crystal  symmetry  system  theory  remark  result  experiment
cubic perovskite KNiF3  Pm-3m  +0.75% biaxial strain in the (001) plane  DFT (PBEsol)  not the ground state  largest single-site spin moment (m_max) 1.725 Bohr magnetons  unstrained KNiF3 (perovskite, Pm-3m): ordered moment = 1.9 μB (for Ni, neutron diffraction)
CaCo3VO8  R-3m  -  PBE+U  -  largest single-site spin moment (m_max) 0.000 Bohr magnetons  -
Pb2MnNbO6  P21/m  -  PBE+U  -  largest single-site spin moment (m_max) 3.890 Bohr magnetons  -
Li2FeZrF8  I-4  -  PBE+U  -  largest single-site spin moment (m_max) 3.800 Bohr magnetons  -
Rb2KNiF6  P-1  -  r2SCAN meta-GGA  -  largest single-site spin moment (m_max) 2.210 Bohr magnetons  -
K2Ni2Nb4O13  C2/m  -  r2SCAN meta-GGA  -  largest single-site spin moment (m_max) 1.680 Bohr magnetons  -
Zn2NiO3  P-3m1  -1% biaxial strain parallel to (0001)  DFT (PBE)  -  largest single-site spin moment (m_max) 1.532 Bohr magnetons; strain energy 1.776 meV atom⁻¹; average in-plane stress (tensile positive) -2.901 GPa  -
Eu2Os3B5  C2  -  PBE+U  -  largest single-site spin moment (m_max) 6.700 Bohr magnetons  -
NiTaC2  Pnma  -  DFT (PBE)  -  largest single-site spin moment (m_max) 0.000 Bohr magnetons  -
Rb2Na4Ni2O5  P4_2/mnm  -  r2SCAN meta-GGA  -  largest single-site spin moment (m_max) 1.350 Bohr magnetons  -
H4CoO2Cl2  C2/m  -  rSCAN  -  largest single-site spin moment (m_max) 2.590 Bohr magnetons  ordered moment = 3.3 μB (for Co, roughly, in a ferrimagnetic phase that a magnetic field induces, by neutron diffraction, on a single crystal)
Li2NiW2O8  P-1  -  LDA+U  -  largest single-site spin moment (m_max) 1.773 Bohr magnetons  ordered moment = 1.8 μB (for Ni, at 1.5 K, by neutron diffraction, on a powder)
GdAu6In6  C2/m  -  PBE+U  -  largest single-site spin moment (m_max) 6.990 Bohr magnetons  -
SrCo2Ge2O7  Pmn21  -  PBE+U  -  largest single-site spin moment (m_max) 2.680 Bohr magnetons  -
CsNaNiO2  C2/m  -  PBE+U  -  largest single-site spin moment (m_max) 1.600 Bohr magnetons  -
CoFe2O4  Fd-3m  -  DFT (PBEsol)  -  largest single-site spin moment (m_max) 1.596 Bohr magnetons  -
rhombohedral CrCl3  R-3  -  DFT-LDA  -  largest single-site spin moment (m_max) 3.155 Bohr magnetons  ordered moment = 2.86 μB (single crystal, for Cr, 5.5 K, single-crystal neutron diffraction)
cubic perovskite KMnF3  Pm-3m  spin-polarized, FM  rev-vdW-DF2+U  -  largest single-site spin moment (m_max) 4.684 Bohr magnetons  KMnF3 (perovskite, Pm-3m): ordered moment = 5 μB (for Mn)
Li3Cr2Fe2O8  C2/m  -  PBE+U  -  largest single-site spin moment (m_max) 4.290 Bohr magnetons  -
Ca2LaRuO6  R-3  same cell size and shape as Ba2LaRuO6  HSE06@PBE  -  largest single-site spin moment (m_max) 2.025 Bohr magnetons  -
LiAg2CrF6  P2_1/c  -  PBE+U  -  largest single-site spin moment (m_max) 2.920 Bohr magnetons  -
K2CrMnF8  P2_1/c  -  r2SCAN meta-GGA  -  largest single-site spin moment (m_max) 3.750 Bohr magnetons  -
rutile CoF2  -  -  PBE+U  -  largest single-site spin moment (m_max) 2.785 Bohr magnetons  ordered moment = 2.57 μB (for Co, at a low temperature)
K2CuCl4  P4/mmm  -  HSE06 hybrid DFT  not the ground state  largest single-site spin moment (m_max) 0.592 Bohr magnetons  -